First-principles data

We ran PBE on the (110) face of chalcopyrite InAgSe2 (t_film = 8.8 Å) and found that its electron affinity is 4.6 eV.
When the (001) surface of tetragonal scheelite BiVO4 (I41/a) (5.8 Å film) is calculated with SCAN, the electron affinity is 4.7 eV.
When the (100) face of ordered Zr0.5Ti0.5O2 (I-4m2) (t_film = 3.9 Å) is calculated with HSE06, the electron affinity is 2.9 eV.
We ran r2SCAN on the (11-20) face of ordered Sc0.5In0.25Al0.25N (R-3m) (t_film = 7.9 Å) and found that its electron affinity is 3.0 eV.
We ran PBE on the (100) face of ordered Sn0.5Si0.5O2 (Pmn2_1) (t_film = 5.9 Å) and found that its electron affinity is 6.2 eV.
Measurements on HfO2 (phase not stated) find an electron affinity of 2.5 eV. We ran r2SCAN on the (110) face of rutile HfO2 (P4_2/mnm) (t_film = 13.8 Å) and found that its electron affinity is 3.4 eV.
When the (11-20) surface of CuPt-ordered Ga2PAs (R3m) (9.8 Å film) is calculated with HSE06@PBE, the electron affinity is 4.0 eV.
Experiment gives GaSb (F-43m) an electron affinity of 4.08 eV. We ran PBE on the (10-10) face of wurtzite GaSb (P6_3mc) (t_film = 7.6 Å) and found that its electron affinity is 4.0 eV.
When a 2D sheet of Sn2SeSO8 is calculated with PBE (remark: doubtful), the electron affinity is 3.8 eV.
We ran PBE+D3(BJ) on the (110) face of BiLiMg (F-43m) (t_film = 4.6 Å) (remark: doubtful: the cells may differ in a second way, such as a distortion that only some of them made, so their differences needn't come from the stated change) and found that its electron affinity is 3.1 eV.
As measured, TiO2 (anatase, I41/amd) has an electron affinity of 3.9 eV. When the (110) face of anatase TiO2 (t_film = 9.3 Å) is calculated with PBEsol, the electron affinity is 4.5 eV.
Experiment gives the (110) surface of GaP (F-43m) an electron affinity of 3.74 eV ((110) face, photoemission ionisation energy less the band gap). We ran MS2 on the (110) surface of zinc-blende GaP (F-43m) (17.3 Å film) and found that its electron affinity is 4.3 eV.
When a 2D sheet of 3R-WS2 (layer count 3) is calculated with HSE06@PBE (remark: doubtful), the electron affinity is 3.6 eV.
We ran optB88-vdW on a 2D sheet of MoSSe (P-3m1) (layer count 5) (remark: doubtful) and found that its electron affinity is 4.9 eV.
When the (010) face of alpha-HGaO2 (Pnma) (t_film = 4.5 Å) is calculated with LDA, the electron affinity is 6.1 eV.
We ran HSE06 on a S-for-P substitution in a sheet of BiAgPCl (25% S-doped, at an in-plane biaxial strain of +1%) (remark: doubtful) and found that its electron affinity is 3.8 eV.